Calculated properties

| compound | space group | case | functional | remark | result | experimental value |
|---|---|---|---|---|---|---|
| Ca2OF2 | Cmmm | at 3 GPa | DFT (LDA) | doubtful | hole effective mass mh* harmonically averaged over directions 2.496 m_e | - |
| Sb2Se2Te | R-3m | -1% uniaxial strain along [1-100] | HSE06@PBE | - | calculated direct band gap 0.437 eV | - |
| BaSrZr2O6 | P4/mmm | - | SevenNet-l3i5 (machine-learned potential) | - | volume per atom 15 Å³ per atom | - |
| HfPtS4 | P2/m | (100) in-plane biaxial strain of +0.75% | GW (G₀W₀@PBE) | - | calculated energy gap 1.3 eV | - |
| Co2PdNi | R-3m | -1% biaxial strain in the (0001) plane | DFT-PBEsol | - | lattice parameter a 2.529 Å; unit-cell parameter c 49.68 Å; volumetric mass density 10.25 g/cm³; mean NN distance 2.458 Å; min. Pd–1NN distance 2.529 Å; longest Pd–neighbour distance in the first coordination sphere 2.829 Å | - |
| LaOI | P4/nmm | - | DFT-PBE | - | volume per atom 29 Å³ per atom | volume 26.12 Å³/atom (diffraction) |
| CrCS | Pmn21 | -1% uniaxial strain along [001] | DFT-PBEsol | - | electronic density of states near the Fermi level (within about 0.2 eV) 0.635 states/eV per atom; strain energy 1.147 meV per atom; tension-positive uniaxial stress -3.208 GPa | - |
| Hf6CoNi3Si6 | Cm | (001) in-plane biaxial strain of -1.5% | PET-OMat-S (machine-learned potential) | - | strain energy 6.207 meV per atom; average of the two in-plane principal stresses (tension taken as positive) -4.448 GPa | - |
| Ti3C2 MXene | P63/mmc | - | DFT-PBE | - | lattice parameter a 3.072 Å; unit-cell parameter c 15.16 Å; volumetric mass density 4.491 g/cm³; mean NN distance 2.092 Å | - |
| Cd2MnZnTe4 | Cm | - | DFT (r2SCAN) | - | net magnetization 0.6 Bohr magnetons per atom | - |
| BiSbSe2I2 | P21/m | - | PBE+D3 | - | formation energy from the elements -0.5 eV per atom | - |
| WC-type niobium(III) nitride | - | (0001) in-plane biaxial strain of +3% | DFT-PBEsol | - | lattice parameter a 3.022 Å; unit-cell parameter c 2.827 Å; volumetric mass density 7.939 g/cm³; mean NN distance 2.246 Å; min. Nb–1NN distance 2.246 Å; longest Nb–neighbour distance in the first coordination sphere 2.246 Å | unstrained NbN (P-6m2): a = 2.94, c = 2.79 Å (diffraction); unstrained NbN (phase not stated): density 8.4 g/cm³ (298 K) |
| Ge2CO2 | I-4m2 | +1% biaxial strain in the (001) plane | PBE+D3(BJ) | - | volume per atom 12 Å³ per atom | - |
| In2Y3Al3N8 | Cm | - | DFT-PBEsol | doubtful | hole effective mass mh* harmonically averaged over directions 1.569 m_e | - |
| antiperovskite Sr3NBi | - | - | DFT-PBEsol | - | volume per atom 28 Å³ per atom | - |
| HgMn3S4 | P-3m1 | at 1.5 GPa | r²SCAN+rVV10 | - | calculated energy gap 0.0 eV | - |